[the Hubbard-I limit (on PBEsol, with multiplets scaled to measurement)] SmMgAl4 (F-43m): f-ion valence in the Hubbard-I approximation = 3, Hubbard-I charge-transfer energy ΔCT (filled bands → f shell) = 1.1 eV
[the Hubbard-I limit (on PBEsol, with multiplets scaled to measurement)] KDy(CO3)2 (C2/c): f-ion valence in the Hubbard-I approximation = 3, Hubbard-I charge-transfer energy ΔCT (filled bands → f shell) = 5.3 eV